TiVP2 [Imm2], +1.6% biaxial strain in the (010) plane / r²SCAN / volume: 14.7 Å3/atom
chalcopyrite lithium indium telluride / PBE+D3 / volume: 32.4 Å3/atom
rocksalt calcium selenide / r²SCAN / volume: 26.2 Å3/atom
V3Cr2Ga6 [Pmmn] / GGA-PBE / volume: 14.4 Å3/atom
Al2TaNbO8 [Cm], -2.4% isotropic strain within the (010) plane / GGA-PBE / volume: 11.7 Å3/atom
Pd3AgCu2Sn2 [Pm] / WC / volume: 15.7 Å3/atom
BiRuO3 [R3m] / GGA-PBE / volume: 13.4 Å3/atom
4H-germanium [P63/mmc], -1.5% isotropic strain within the (0001) plane / PET-OMAD-S (machine-learned potential) / volume: 22.3 Å3/atom [expt.: unstrained Ge (Fd-3m): volume = 22.63 Å³/atom (298 K, diffraction)]